Computed values

C49 HfSi₂(100) surface (Cmcm, orthorhombic) (5.5 Å slab) was studied in DFT-PBEsol, where its mean density of states in a window of roughly ±0.2 eV centred on E_F equals 0.706 states/eV per atom.

Within DFT-PBE, the (010) surface of WMoGe2Si2 (Cm) (9.8 Å film) is found to have a nearest-neighbor distance averaged over all atoms of 2.604 Å, a slab thickness between the outermost nuclei of 8.402 Å and a smallest interatomic separation of 2.532 Å.

The point defect Sb_Se in a sheet of ordered AlTe₀.₅Se₀.₅ (substitution level 1/9) was studied in DFT-PBEsol, where its a-axis length equals 3.931 Å, its geometric thickness (center to center of the outermost atoms) equals 5.049 Å, its ⟨d⟩ from the doped site to its 3 NNs equals 2.638 Å and its per-atom area change ΔA/A_0 equals 1.774 %.

The (11-20) surface of SnGeSi4 (P3m1) (8.1 Å film, hydrogen-capped) was studied in SCAN, where its ionization energy equals 4.83 eV.

The point defect Fe_Mo (next to 6 Te) in trigonal ordered MoS₀.₅Se₀.₅Te (P3m1, trigonal) (substitution level 1/8) was studied in r2SCAN+rVV10, where its substitution energy E_sub equals 1.78 eV.

trigonal ordered In₀.₅Al₀.₅As₀.₅Sb₀.₅(112̄0) surface (P3m1, trigonal) (10.8 Å slab) was studied in DFT-HSE06, where its ionization energy equals 5.35 eV.

Within rSCAN, the neutral point defect In_B (site 2 of 2) in tetragonal ordered In₀.₅Ga₀.₅BN₂ (I4̄, tetragonal) (32-site supercell) is found to have a calculated largest energy gap near the Fermi level of 2.568 eV and a calculated occupied-unoccupied gap of 2.568 eV.

Within PET-MAD-S 1.6 (machine-learned potential), orthorhombic ordered Na₀.₅Li₀.₅H₂N (Fdd2, orthorhombic) is found to have a cell volume per atom of 9.3 Å³ per atom.

monoclinic ordered Al₀.₈In₀.₂As₀.₆Sb₀.₄ (Cm, monoclinic) was studied in PET-MAD-S 1.6 (machine-learned potential), where its polycrystalline longitudinal elastic wave velocity v_l equals 4.787 km s⁻¹, its transverse wave speed c_T in a polycrystalline solid equals 2.690 km s⁻¹ and its Debye temperature from elastic wave velocities equals 298.8 K.

Within PBE0@PBE, the (010) surface of Ta2O5 (Cmmm) (13.1 Å film) is found to have a calculated band-gap energy of 3.44 eV. In the lab, bulk Ta2O5 (Amm2) shows a band gap of 4.0 eV (powder, diffuse reflectance).

orthorhombic HfTa₃(010) surface (Cmmm, orthorhombic) (11.8 Å slab) was studied in WC (remark: doubtful: it includes the strain energy of another functional's geometry), where its surface energy γ equals 2.21 J m-2.

Within r2SCAN+rVV10, Cr substituting for W (next to 4 S and 2 Se) in W2S3Se (C2/m) (1 in 8) (remark: doubtful: it includes the strain energy of another functional's geometry) is found to have a substitution energy E_sub of 0.82 eV.

The (10-10) surface of AlVC2 (P63mc) (14.3 Å film) was studied in DFT-PBEsol, where its E_vac − E_CBM equals 5.15 eV.

The (001) surface of RbBSe3 (P21/c) (11.9 Å film) was studied in DFT-r2SCAN, where its calculated band-gap energy equals 1.89 eV.

Within SCAN, rock-salt LiBr (Fm-3m) is found to have a calculated minimum direct band gap of 6.055 eV. Measurements on it find a band gap of 7.95 eV (NaCl structure).

hexagonal ordered Hf₀.₂₅Ti₀.₇₅(0001) surface (P6₃/mmc, hexagonal) (4.7 Å slab) was studied in DFT-r2SCAN, where its nearest-neighbor distance averaged over all atoms equals 2.684 Å, its slab thickness between the outermost nuclei equals 2.867 Å and its smallest interatomic separation equals 2.621 Å.

hexagonal WC(101̄0) surface (P6₃/mmc, hexagonal) (5.1 Å slab) was studied in DFT-PBE, where its electron work function equals 4.72 eV. Experiment gives WC (P-6m2) a work function of 4.3 eV (approximate value).

A (10-10) film of GaSb (about 11 Å thick, with P for the outermost Sb) was studied in DFT-PBEsol, where its ionization energy equals 4.91 eV.

A (0001) slab of Ni₂In₃ (about 10 Å thick, with gallium in place of the outermost indium) was studied in DFT (LDA), where its nearest-neighbor distance averaged over all atoms equals 2.493 Å, its geometric thickness (center to center of the outermost atoms) equals 8.331 Å and its distance from a substituted site to the nearest host atom in the film equals 2.378 Å.

Within PBE+D3, the (11-20) surface of NaGeN (P63mc) (6.2 Å film) is found to have an ionization energy of 2.99 eV.

tetragonal LaSi₂NbO₈ (I4̄m2, tetragonal) was studied in MACE-MPA-0 (machine-learned potential), where its min. optical phonon freq. at Γ (imag. as negative) equals 103.1 cm^-1.

NiAs-type TiS(101̄0) surface (5.6 Å slab) was studied in DFT-r2SCAN, where its surface energy γ equals 0.95 J m-2.

P substituting for N (site 1 of 4) in Ga2InN3 (R3) (1 in 12) was studied in HSE06@PBE, where its calculated largest energy gap near the Fermi level equals 1.797 eV and its calculated occupied-unoccupied gap equals 1.797 eV.

Within WC, the (0001) surface of In (R-3m) (9.8 Å film) is found to have a mean density of states in a window of roughly ±0.2 eV centred on E_F of 0.516 states/eV per atom.

The (0001) surface of Co3Ga (P63/mmc) (4.0 Å film) was studied in DFT-PBEsol, where its electron work function equals 4.87 eV.

A sheet of CuCrTe2 (P-4m2) (1 layer) was studied in rev-vdW-DF2, where its magnetic moment per atom equals 0.75 μB per atom.

Within r2SCAN+rVV10, orthorhombic Mo₃Al(010) surface (Immm, orthorhombic) (6.6 Å slab) (remark: doubtful: it includes the strain energy of another functional's geometry) is found to have a surface energy γ of 2.90 J m-2.

CuPt-ordered InGaP2 (R3m) was studied in MS2, where its calculated minimum direct band gap equals 0.951 eV. When it is measured, the band gap is 1.85 eV (CuPt-ordered, 298 K, ordered alloy, smallest gap observed).

TiN was studied in DFT-PBE, where its mean density of states in a window of roughly ±0.4 eV centred on E_F equals 0.426 states/eV per atom.

The (100) surface of tetragonal YOCl (P4/nmm) (9.8 Å film) was studied in revPBE, where its E_vac − E_CBM equals 1.57 eV.

rhombohedral InScO₃ (R3c, rhombohedral) was studied in DFT-PBE, where its calculated band-gap energy equals 2.91 eV.

trigonal TiO₂(101̄1) surface (P3₁21, trigonal) (7.8 Å slab) was studied in PET-OMAD-S (machine-learned potential), where its surface energy γ equals 0.27 J m-2. In experiments on TiO2 (rutile, P42/mnm), the mean surface energy is 2.2 J/m² (anhydrous surface).